tetragonal lithium hydroselenide [P4/nmm, tetragonal] was studied in r2SCAN+rVV10, where its calculated energy gap equals 2.5 eV. hexagonal AuCs6PoSb [P-6, hexagonal] was studied in r2SCAN+rVV10, where its calculated energy gap equals 0.7 eV. Within r²SCAN, orthorhombic Mg6Pb2Si [Immm, orthorhombic] is found to have a calculated energy gap of 0.2 eV. trigonal disodium tetrafluoroberyllate [P-3m1, trigonal] was studied in GW (G0W0 from r2SCAN), where its calculated energy gap equals 12.1 eV. Within HSE06, orthorhombic dirubidium oxalate [Cmmm, orthorhombic] is found to have a calculated energy gap of 4.6 eV. Within HSE06, tetragonal F7Sc2Tl [I4/mmm, tetragonal] is found to have a calculated energy gap of 5.8 eV. (PCl4)(ClO4) [I-4] was studied in r2SCAN+D4, where its calculated energy gap equals 3.3 eV. Within HSE06, orthorhombic lithium fluoride [Amm2, orthorhombic] is found to have a calculated energy gap of 8.4 eV. In experiments on LiF (Fm-3m), the band gap is 14.2 eV (single crystal, direct). CuNi(BO3)F [Pna21] was studied in r2SCAN+U, where its calculated energy gap equals 0.8 eV. Ba2CuTeO6 [I4/mmm] was studied in HSE06, where its calculated energy gap equals 3.0 eV. hexagonal lanthanum tribromide [P6_3/m, hexagonal] was studied in HSE06, where its calculated energy gap equals 4.6 eV. When it is measured, the band gap is 5.9 eV. Eu2OI2 [P-3m1] was studied in r2SCAN+rVV10, where its calculated energy gap equals 0.0 eV. Within HSE06, rhombohedral As2K4Na [R-3m, rhombohedral] is found to have a calculated energy gap of 0.0 eV. triclinic sodium bismuth double tungstate [P-1, triclinic] was studied in HSE06, where its calculated energy gap equals 4.6 eV. In experiments on NaBiW2O8 (alloy, I41/a), the band gap is 3.47 eV (optical absorption). Within HSE06, tetragonal Bi2HfO4Se [P4/mmm, tetragonal] is found to have a calculated energy gap of 1.6 eV. Within HSE06, tetragonal Li2Mn3Te4 [I-42m, tetragonal] is found to have a calculated energy gap of 2.6 eV. Within r²SCAN, trigonal SSeSn [P3m1, trigonal] is found to have a calculated energy gap of 1.2 eV. Measurements on SSeSn (alloy, P-3m1) find a band gap of 1.59 eV (nanostructure, diffuse reflectance). orthorhombic LiSbSr [Pnma, orthorhombic] was studied in r2SCAN+rVV10, where its calculated energy gap equals 1.0 eV. Within r²SCAN, cubic BaFeNbO6Sr [F-43m, cubic] is found to have a calculated energy gap of 1.8 eV. Within G0W0 with spin-orbit coupling, tetragonal lutetium orthoarsenate [I4_1/a, tetragonal] is found to have a calculated energy gap of 6.7 eV. Within HSE06, monoclinic BiF5Hf2O3 [Cm, monoclinic] is found to have a calculated energy gap of 4.4 eV. Within DD-RSH-CAM with spin-orbit coupling, tetragonal CuNaSe [P4/nmm, tetragonal] is found to have a calculated energy gap of 1.8 eV. Within r2SCAN+U, rhombohedral CdNi3O6 [R3, rhombohedral] is found to have a calculated energy gap of 1.0 eV. Within HSEsol, rhombohedral LaLi3O3 [R-3, rhombohedral] is found to have a calculated energy gap of 5.8 eV. cubic F6MgTh [Fm-3m, cubic] was studied in r²SCAN, where its calculated energy gap equals 7.7 eV. hexagonal barium aluminum oxide [P6_322, hexagonal] was studied in G0W0 with spin-orbit coupling, where its calculated energy gap equals 6.7 eV. In experiments on BaAl2O4 (P63), the band gap is 5.8 eV (approximate). Within HSE06, Cs2LiScBr6 [P-3m1] is found to have a calculated energy gap of 4.5 eV. Within r²SCAN, EuGeTaO6 [P312] is found to have a calculated energy gap of 0.5 eV. CsTlO2 [R-3m] was studied in HSE06, where its calculated energy gap equals 2.2 eV. Within GW (G0W0 from r2SCAN), trigonal bismuth tellurium iodide [P3m1, trigonal] (start: r²SCAN) is found to have a calculated energy gap of 1.9 eV. In experiments on it, the band gap is 0.36 eV (trigonal polar layered, optical spectroscopy). Within r2SCANh, monoclinic ordered BeGe0.5Si0.5N2 [Pm, monoclinic] is found to have a calculated energy gap of 5.8 eV. β-HNiZr [Cmcm, orthorhombic] was studied in PBE, where its calculated energy gap equals 0.0 eV.